First-principles data

crystal; space group; system; theory; remark; result; observed
Sr2Mg5Ga3; Amm2; -; HSE06; -; "near-Fermi-level density of states (DOS, window half-width ≈ 0.4 eV) 0.429 states/eV per atom; shear modulus (VRH average) 20.48 GPa; E_Hill 51.83 GPa; highest Gamma-point phonon wavenumber of the calculated cell 264.8 cm-1; Poisson's ratio (Voigt–Reuss–Hill average) 0.266; speed of sound (longitudinal, polycrystalline) 4.438 km s⁻¹"; -
ScInSb2Te6; Imm2; -; SevenNet-l3i5 (machine-learned potential); without LO-TO splitting; highest phonon wavenumber at q = 0 (without LO–TO splitting) 195 cm-1; -
AgLiSn2Br6; R3; -; r²SCAN+D3(BJ)-ATM; -; conduction-band effective mass 0.95 mₑ; -
In3VO4; Imm2; -; SG4; -; conduction-band effective mass 0.50 mₑ; -
MoPt2; Immm; -; vdW-DF-cx; without LO-TO splitting; highest phonon wavenumber at q = 0 (without LO–TO splitting) 188 cm-1; -
ScHf2N2; Immm; -; LDA; -; calculated band gap Eg 0.00 eV; -
Ti3Mn; Immm; at 1.5 GPa; PBEsol; -; cell volume per atom 14.5 Å³ per atom; -
MoRh; Cmmm; -; PBEsol; doubtful: it relaxed to a cell whose proportions differ from the given one's by over 8%; "phonon-limited basal-plane resistivity at room temperature 6.302 micro-ohm cm; c-axis resistivity due to electron-phonon scattering at room temperature 6.138 micro-ohm cm; electron-phonon mass enhancement parameter λ 0.336; electron MFP at room temperature 13.63 nm"; -
Al2Pt; I4/mcm; constrained to the Al2Cu lattice; r²SCAN+rVV10; -; near-Fermi-level density of states (DOS, window half-width ≈ 0.4 eV) 0.287 states/eV per atom; -
SnZnSe2; Cm; -; r2SCAN; -; cell volume per atom 28.2 Å³ per atom; -
KMg2InSe2S2; Fmm2; -; r2SCAN; -; conduction-band effective mass 0.26 mₑ; -
Cs4H3Br; Pmmm; -; PBEsol; -; E_f -0.60 eV/atom; -
Y2GeO5; Cmc2_1; -; SG4; doubtful; harmonic average of the effective mass of holes over crystal directions 1.671 mₑ; -
kesterite Cu2ZnSnS4; -; uniaxially strained by -4.5% along [001], zero transverse strain; r2SCAN; -; "mean distance to the closest neighbouring atom 2.287 Å; d_min(Cu–first shell) 2.263 Å; maximum distance from Cu to its first-shell neighbors 2.264 Å"; -
ScNbO4; C2/m; +2.4% (001) biaxial strain, out-of-plane dimension fixed; HSE06; -; "mean distance to the closest neighbouring atom 1.944 Å; d_min(Nb–first shell) 1.793 Å; maximum distance from Nb to its first-shell neighbors 2.316 Å"; -
Na2AgPO4; I-42m; -; PBEsol; -; cell volume per atom 13.6 Å³ per atom; -
Y2Sc; Cmcm; -; r²SCAN+SOC; -; near-Fermi-level density of states (DOS, window half-width ≈ 0.4 eV) 1.660 states/eV per atom; -
RbPbSbCl6; P312; -; PET-OMat-S (machine-learned potential); -; "shear modulus (VRH average) 4.15 GPa; E_Hill 11.07 GPa; C11 22.49 GPa; C12 14.14 GPa; C13 7.59 GPa; C33 10.23 GPa"; -
MnAu2Ga; Fm-3m; constrained to the MnCu2Ga lattice; HSE06; -; "near-Fermi-level density of states (DOS, window half-width ≈ 0.2 eV) 0.271 states/eV per atom; DOS spin polarization near EF -24.50 %; max. atomic spin moment ms 4.139 μ_B"; -
Ag3Cu; P4/mmm; -; HSE06; -; near-Fermi-level density of states (DOS, window half-width ≈ 0.2 eV) 0.222 states/eV per atom; -
BaCdPt2O6; Amm2; -; r2SCAN; doubtful; harmonic average of the effective mass of holes over crystal directions 2.255 mₑ; -
In2NAs; P-4m2; -2.4% (001) biaxial strain; r2SCAN; -; "a 3.830 Å; unit-cell parameter c 5.709 Å; density 6.315 g/cm^3; mean distance to the closest neighbouring atom 2.316 Å; d_min(N–first shell) 2.233 Å; maximum distance from N to its first-shell neighbors 2.233 Å"; -
GeGa2O4; Ama2; +2% (010) biaxial strain; r2SCAN; -; "a 8.450 Å; unit-cell parameter b 9.625 Å; unit-cell parameter c 5.179 Å; density 4.353 g/cm^3; mean distance to the closest neighbouring atom 1.842 Å; d_min(Ga–first shell) 1.781 Å"; -
NiPt3Si8; Pm-3m; -; vdW-DF2; without LO-TO splitting; highest phonon wavenumber at q = 0 (without LO–TO splitting) 352 cm-1; -
CsVS2; C2/c; constrained to the CsVSe2 lattice; HSE06; -; magnetic moment per atom 0.50 Bohr magnetons per atom; -
CsRbK2CuAs2; R3m; -; PBEsol; -; minimum optical phonon frequency ω_min at the Γ point (imaginary modes negative) 34.06 cm-1; -
Be3Zn3SeTe5; P3m1; -; LDA; doubtful: it includes the strain energy of another functional's geometry; E_f -0.39 eV/atom; -
NbN; P-62m; -; PBEsol; -; cell volume per atom 11.2 Å³ per atom; NbN (Fm-3m): volume 10.57 Å³/atom (diffraction)
TaMnRh2; P4/mmm; -; HSE06; doubtful: it relaxed to a cell whose proportions differ from the given one's by over 8%; "C13 183.8 GPa; C33 345.2 GPa; C44 100.8 GPa; max. atomic spin moment ms 4.164 μ_B; Poisson's ratio (Voigt–Reuss–Hill average) 0.310; speed of sound (longitudinal, polycrystalline) 5.294 km s⁻¹"; -
TaNb3P4O4; Cm; -; r2SCAN; -; cell volume per atom 19.1 Å³ per atom; -
Be2Cd2S3Se; P3m1; -; evGW@r²SCAN; -; calculated lowest direct band-gap energy E_dir 2.552 eV; -
Hf4PtS6Se4; P3m1; -; PET-MAD-S 1.6+D3(BJ) (machine-learned potential); -; bulk modulus K 37 GPa; -